First-principles data

PBEsol predicts that Fr₂Se₃ [Cmc2₁, #36] has a calculated bandgap of 0.68 eV.
HISS predicts that InSbSe₃ [Cmc2₁, #36] has a calculated bandgap of 0.82 eV. Experiment gives InSbSe3 (Pnma) a band gap of 0.92 eV (optical measurement).